Li2MgHgSb2 (space group P-4m2)
functional: r2SCAN meta-GGA
formation energy from the elements: -0.51 eV atom⁻¹

Nb2MoPt (space group P4/mmm)
functional: DFT (PBEsol)
volume: 16.4 Å³ per atom

MnFeNiGa (space group Imm2)
functional: r²SCAN+rVV10
magnetic moment: 1.03 μB per atom
lab value: MnFeNiGa (F-43m): saturation moment per atom = 0.8625 μB (5 K, SQUID magnetometry)

Hf2W3Mn (space group R-3m)
functional: r2SCAN meta-GGA
formation energy from the elements: -0.09 eV atom⁻¹

Nb4PdAg (space group Cmmm), on the lattice of Zr4PdAg
functional: HSE06 hybrid DFT
remark: without LO-TO splitting
highest phonon wavenumber at q = 0 (without LO–TO splitting): 144 cm⁻¹

Pt2SeS (space group Fmmm)
functional: DD-r²SCANH
calculated electronic band gap: 1.02 eV

MoNb5N6 (space group P-62m)
functional: PET-OMat-S (machine-learned potential)
remark: without LO-TO splitting
highest phonon wavenumber at q = 0 (without LO–TO splitting): 633 cm⁻¹

Mg3Zn2O5 (space group R-3m)
functional: MACE-MPA-0 (machine-learned potential)
frequency of the lowest Γ-point optical mode (negative values denote imaginary frequencies): 88.50 cm⁻¹

ZrSSe (space group C2/m)
functional: r²SCAN+SOC
calculated electronic band gap: 0.63 eV
lab value: ZrSSe (P-3m1): band gap = 1.46 eV (single crystal, n-type, approximate)

1T-VSe2 (space group P-3m1), -1.6% biaxial strain in the (0001) plane
functional: SCAN
magnetic moment: 0.36 μB per atom

In2GaAsBi2 (space group I-4m2)
functional: PET-MAD-S 1.6 (machine-learned potential)
volume: 32.8 Å³ per atom

LaCo2Al (space group R-3m)
functional: PET-OMat-S (machine-learned potential)
remark: without LO-TO splitting
highest phonon wavenumber at q = 0 (without LO–TO splitting): 356 cm⁻¹

HfNb2Mo (space group P4/mmm)
functional: PET-OMAD-S (machine-learned potential)
frequency of the lowest Γ-point optical mode (negative values denote imaginary frequencies): 100.6 cm⁻¹

In4GeSb2Te (space group I-42m)
functional: PET-MAD-S 1.6 (machine-learned potential)
orientation-averaged phonon thermal conductivity at 300 K: 6.093 W/m-K
κL (⊥ c, 300 K): 6.084 W/m-K
lattice thermal conductivity parallel to c (300 K): 6.111 W/m-K
directionally averaged lattice thermal conductivity at 300 K without isotope scattering: 6.131 W/m-K

B7PSb6 (space group I-4m2)
functional: SevenNet-0 (machine-learned potential)
remark: without LO-TO splitting
highest phonon wavenumber at q = 0 (without LO–TO splitting): 592 cm⁻¹

ZnPSe2S (space group P-1)
functional: HSE06+D3
volume: 22.2 Å³ per atom

RhAl (space group P42/mmc)
functional: TPSS
volume: 14.1 Å³ per atom

In3TePS (space group P3m1)
functional: HSE06 hybrid DFT
remark: doubtful: it includes the strain energy of another functional's geometry
formation energy from the elements: -0.28 eV atom⁻¹

Ge3Ga3Sb3Se2S (space group P31m)
functional: vdW-DF3-opt2
volume: 26.6 Å³ per atom

La2SSeH2 (space group P-3m1)
functional: HSE06 hybrid DFT
calculated electronic band gap: 2.95 eV

B2AsP (space group Pmc21)
functional: HSE06 hybrid DFT
calculated electronic band gap: 1.51 eV

CaInGe (space group C2/m)
functional: mBEEF
remark: doubtful: it includes the strain energy of another functional's geometry
formation energy from the elements: -0.46 eV atom⁻¹

MgSn (space group Pm-3m)
functional: vdW-DF3-opt2
remark: doubtful
⟨vF⟩: 12.73 10⁵ m/s

GaAl2AsP2 (space group Cm)
functional: DFT-LDA
remark: doubtful: it includes the strain energy of another functional's geometry
formation energy from the elements: -0.49 eV atom⁻¹